NbOCl3 (P-421m, #113) (no spin) was studied in r2SCAN+rVV10, where its volume equals 22.8 Å³ per atom. In experiments on NbOCl3 (P-421m), the volume is 23.43 Å³/atom (diffraction).

AgZn2BS4 (I-42m, #121) was studied in r2SCANh, where its volume equals 17.9 Å³ per atom.

Within PBE, Sr2PtBi (Cmcm, #63) is found to have a volume of 32.6 Å³ per atom.

Within r2SCAN, CsGaSnTe4 (I222, #23) is found to have a volume of 44.2 Å³ per atom.

Within r2SCAN, CaZn2Ga2 (I4/mmm, #139) is found to have a volume of 18.8 Å³ per atom.

Within r2SCAN, Mn4SbTe3 (P63/mmc, #194) is found to have a volume of 23.6 Å³ per atom.

Within r2SCAN+rVV10, CrSCl (P2/c, #13) is found to have a volume of 19.3 Å³ per atom.

Within PBE, K2InIO6 (Fm-3m) is found to have a volume of 13.8 Å³ per atom.

Within PBE, NdAuSn (F-43m, #216) is found to have a volume of 27.2 Å³ per atom.

Within r2SCAN, Th7Ni3As14 (Imm2) is found to have a volume of 22.0 Å³ per atom.

Within r2SCAN, RbHgNbF6 (F-43m, #216) is found to have a volume of 24.2 Å³ per atom.

tetragonal LiYO2 was studied in r2SCAN+U, where its volume equals 12.8 Å³ per atom. In experiments on LiYO2 (P21/c), the volume is 12.87 Å³/atom (diffraction).